We ran vdW-DF-cx on zirconium(IV) oxide (P42/nmc, tetragonal) (+1% equibiaxial strain in (001)) and found that its volume per atom is 11.4 Å³ per atom. Measurements on unstrained ZrO2 (P42/nmc) find a volume of 11.16 Å³/atom (diffraction).

When ordered Ta0.5Nb0.5N (Pmm2, orthorhombic) is calculated with DFT-LDA, the computed VBM–CBM gap is 0.00 eV.

We ran GFN1-xTB (tight binding) on ordered Ge0.25Si0.75 (R3m, rhombohedral) (-3% equibiaxial strain in (0001)) and found that its ΔE vs. the undeformed cell is 23.38 meV atom⁻¹ and its mean in-plane normal stress in the tension-positive convention is -5.751 GPa.

When Ge2SiN4 (R3m, rhombohedral) ((11-20) biaxial strain, ε∥ = +4.5%, ε⊥ = 0) is calculated with GGA-PBEsol, the ΔE vs. the undeformed cell is 69.80 meV atom⁻¹ and the mean in-plane normal stress in the tension-positive convention is 23.92 GPa.

We ran GGA-PBEsol on cubic MgTi2O4 ((001) biaxial strain, ε∥ = +2%, ε⊥ = 0) (remark: doubtful) and found that its ΔE vs. the undeformed cell is 9.561 meV atom⁻¹ and its mean in-plane normal stress in the tension-positive convention is 7.347 GPa.

When Pt3CoSi4 (P21/m, monoclinic) is calculated with PET-OMAD-S (machine-learned potential), the volume per atom is 14.0 Å³ per atom.

We ran GGA-PBE on RbScO2 (P63/mmc, hexagonal) (-1.5% equibiaxial strain in (0001)) and found that its out-of-plane strain normal to (0001) is 0.513 %.

When Li2TaAsO6 (P4/m, tetragonal) is calculated with PET-OMat-S (machine-learned potential), the c44 is 88.52 GPa.

We ran GGA-PBEsol on Mg2InGa3O8 (R-3m) (-0.8% biaxial strain in the (0001) plane) and found that its ΔE vs. the undeformed cell is 1.622 meV atom⁻¹ and its mean in-plane normal stress in the tension-positive convention is -2.674 GPa.

We ran PBE0@PBE on InGaAl2O6 (Cm) (-1.5% biaxial strain in the (010) plane) and found that its computed smallest direct gap is 5.440 eV.

When perovskite BaZrS3 (Pnma) (+2% biaxial strain in the (100) plane) is calculated with GGA-PBEsol, the ΔE vs. the undeformed cell is 5.033 meV atom⁻¹ and the mean in-plane normal stress in the tension-positive convention is 1.706 GPa.

When ZnFeO2 (P4/mmm, tetragonal) is calculated with r²SCAN, the ΔHf is -1.31 eV/atom.

We ran PBE+U on Ba3CrMnO6 (R-3c, rhombohedral) and found that its magnetic moment is 0.64 Bohr magnetons per atom.

When a nanosheet of ordered MnSe0.75Te0.25 (uniaxial ε = -0.75% along the shortest lattice translation) is calculated with WC, the computed VBM–CBM gap is 0.00 eV.

When TaNbN (P3m1, trigonal) (uniaxially strained by -1% along [0001]) is calculated with GGA-PBE, the computed VBM–CBM gap is 0.00 eV.

We ran DFT-LDA on anhydrite II (anhydrous calcium sulfate) (uniaxially strained by +1.6% along [100]) and found that its volume per atom is 12.3 Å³ per atom. Experimentally, unstrained CaSO4 (Cmcm) has a volume of 12.73 Å³/atom (diffraction).